Simulation summary

formula & symmetry & measured & method & enthalpy of formation [eV/atom] \\
\hline
K3AgMn2Br9 & P-3m1 & - & r2SCAN+U+rVV10 & -1.3 \\
VNi6Zn & P4/mmm & - & DFT (r2SCAN) & -0.2 \\
BaAu2In & R-3m & - & DFT (r2SCAN) & -0.6 \\
Cm2CBr2 & P-3m1 & - & r2SCAN+rVV10 & -1.3 \\
C10H10N4O2 & P-1 & - & r2SCAN+rVV10 & -0.1 \\
ZrW2Fe9 & R-3m & - & DFT (r2SCAN) & 0.1 \\
CaIn2Te4 & I4/m & - & r2SCAN+rVV10 & -0.8 \\
Sc3Ga3Al & C2/m & - & DFT (r2SCAN) & -0.6 \\
MgCu4P2 & R-3m & - & DFT (r2SCAN) & -0.2 \\
SrLaAsTe & R3m & - & r2SCAN+rVV10 & -1.9 \\
In4Bi & P-3m1 & - & r2SCAN+rVV10 & 0.1 \\
EuRhSi3 & I4mm & - & DFT (r2SCAN) & -0.7 \\
lithium hexachlorohafnate & P-31c & - & r2SCAN+rVV10 & -2.2 \\
tetragonal dichromium boride & - & - & DFT (r2SCAN) & -0.2 \\
LaRh3 & R-3m & - & DFT (r2SCAN) & -0.5 \\
Ti2VZn & P4/mmm & - & DFT (r2SCAN) & -0.1 \\
AuVTe4 & P2/m & - & r2SCAN+rVV10 & -0.3 \\
La2Y6Mg & Pnnm & - & DFT (r2SCAN) & 0.1 \\
NiPd3Au4 & I4/mmm & - & DFT (r2SCAN) & 0.0 \\
Sc8CAs3S3 & R-3m & - & DFT (r2SCAN) & -1.6 \\
Ba2SrZn & P4/mmm & - & DFT (r2SCAN) & -0.1 \\
nickel sulphate & Pnma & NiSO4 (Cmcm): formation enthalpy -873 kJ/mol (powder, 298.15 K, calorimetry) & r2SCAN+U & -1.5 \\
FeRh5Ir6 & Immm & - & DFT (r2SCAN) & 0.0 \\
CsLiCdF4 & P21/m & - & DFT (r2SCAN) & -2.8 \\
C5H5CoN2S2 & P21/c & - & r2SCAN+rVV10 & 0.1 \\
KCuVCl6 & C2 & - & r2SCAN+U+rVV10 & -1.4 \\
Ag3Ga11 & Cm & - & DFT (r2SCAN) & 0.1 \\
potassium hexafluorotantalate(V) & P42/mcm & - & DFT (r2SCAN) & -3.5 \\
CsCuRuF6 & C2/c & - & DFT (r2SCAN) & -2.2 \\
Ra2CdOsO6 & Fm-3m & - & DFT (r2SCAN) & -2.0 \\
MgCo4Al8 & I4/mmm & - & DFT (r2SCAN) & -0.3 \\
Sc4AsS4 & I4/m & - & DFT (r2SCAN) & -2.0 \\